{"compound": "CmAs", "system": "(001) film, about 12 Å thick, with Er for the outermost Cm", "method": "HSE06", "calculated band gap [eV]": 0.0}
{"compound": "SnSiCo6Ge4", "space_group": "P6/mmm", "method": "r²SCAN+rVV10", "remark": "doubtful: it includes the strain energy of another functional's geometry", "energy of mixing from SnCo3Ge2 and SiCo3Ge2 in the P6/mmm structure [meV/atom]": 21.95}
{"compound": "Y4SnC2Bi", "space_group": "P-6m2", "system": "neutral C vacancy, 32-atom cell", "method": "r²SCAN+D3(BJ)", "density of states within about 0.4 eV of the Fermi level [states/eV per atom]": 0.375}
{"compound": "Au₆CrPd₂(010) surface", "space_group": "C2/m, No. 12", "system": "7.9 Å film", "method": "PBEsol", "remark": "not the ground state", "surface energy [J/m²]": 1.5}
{"compound": "CoMoTa₆W₄", "space_group": "Imm2, No. 44", "method": "PBEsol", "bulk modulus [GPa]": 255}
{"compound": "Ag₅AuCu₂", "space_group": "Pmm2, No. 25", "method": "HSE06", "remark": "doubtful: it includes the strain energy of another functional's geometry", "energy of formation [eV per atom]": 0.0}
{"compound": "Cl₆HgRbTl(112̄0) surface", "space_group": "P312, No. 149", "system": "3.4 Å film", "method": "HSE06", "calculated band gap [eV]": 4.1}
{"compound": "CoPt₃", "space_group": "Pm3̄m, No. 221", "system": "Hf_Co, 1 in 8", "method": "MACE-MPA-0 (machine-learned potential)", "substitution energy [eV]": -3.7}
{"compound": "GaIrSc(101̄0) surface", "space_group": "P6̄2m, No. 189", "system": "6.1 Å film", "method": "PBEsol", "surface energy [J/m²]": 1.8}
{"compound": "ordered In₀.₈Ga₀.₂As(100) surface", "space_group": "I4̄, No. 82", "system": "9.5 Å film", "method": "HISS", "calculated band gap [eV]": 1.4, "lab value": "In0.8Ga0.2As (alloy, zinc blende, F-43m): band gap 0.56 eV (film, 77 K, photoluminescence)"}
{"compound": "Co₅Ni₃Pd₄", "space_group": "Cm, No. 8", "system": "neutral Co_Pd (next to 4 Co, 2 Ni and 6 Pd), 36-atom cell", "method": "PBEsol", "density of states within about 0.4 eV of the Fermi level [states/eV per atom]": 1.136, "spin polarisation near the Fermi level [%]": -68.75, "net spin moment of the cell [μB]": 38.34, "largest spin moment on one atom [μB]": 1.875}
{"compound": "Au₃BiSr₂", "space_group": "Fmmm, No. 69", "system": "neutral V_Sr (13-fold site), 36-atom cell, from the pure elements", "method": "HSE06", "remark": "doubtful: it includes the strain energy of another functional's geometry", "defect formation energy [eV]": 3.4}